Compound & Symmetry & Case & measured & Functional & Calculated band gap [eV] \\
\hline
(100) MnP-type VAs surface & - & 11.7 Å film & bulk VAs (Pnma): band gap 0 eV (metallic, no gap) & PBE & 0.00 \\
ordered Bi$_{2}$Te$_{1.5}$Se$_{1.5}$ & No. 166 & - & - & PBE+D3(BJ) & 0.21 \\
(110) chalcopyrite CuGaTe$_{2}$ surface & No. 122 & 4.2 Å film & bulk CuGaTe2 (I-42d): band gap 1.2 eV & HSE03 & 1.91 \\
TaTi3Si4 & Fmmm & - & - & PBE & 0.00 \\